First-principles data

[DFT-r2SCAN] monoclinic Gd2O3 (C2/m): bulk modulus K = 146 GPa; vs measured: bulk modulus = 147 GPa (powder, pressure-volume equation of state)
[r2SCAN+rVV10] monoclinic IrHCl4 (C2/c, #15): average electron effective mass = 2.20 mₑ